Simulation summary

Task: estimate the DFT (r2SCAN) result for Sc3Rb2CuO6 (space group C2/m).
Answer: volume per atom 14.3 Å³ per atom

Q: What does rVV10 give for ReB2-type RuB2?
A: The volume per atom is 9.1 Å³ per atom.
Experiment gives RuB2 (Pmmn) a volume of 8.97 Å³/atom (diffraction).

Q: What does SCAN give for hexagonal rubidium yttrium sulfide RbYS2 (space group P6_3/mmc, No. 194)?
A: The volume per atom is 27.2 Å³ per atom.
When RbYS2 (R-3m) is measured, the volume is 26.95 Å³/atom (302 K, diffraction).

Q: What does BEEF-vdW give for cubic intermetallic CaCu (space group Pm-3m, No. 221)?
A: The volume per atom is 23.5 Å³ per atom.

Task: estimate the mBEEF result for NaScAs2O7 (space group C2).
Answer: volume per atom 13.3 Å³ per atom

Q: What does DFT (r2SCAN) give for trigonal scandium indium aluminum nitride Sc2InAlN4 (space group P3m1, No. 156) (pressurized to 12 GPa)?
A: The volume per atom is 12.2 Å³ per atom.

Task: estimate the r²SCAN+rVV10 result for monoclinic Li2MgSnSe2Te2 (space group C2, No. 5).
Answer: volume per atom 28.4 Å³ per atom

Q: What does hybrid DFT (HSE06) give for orthorhombic K2Ca2I5Br (space group Amm2, No. 38)?
A: The volume per atom is 39.9 Å³ per atom.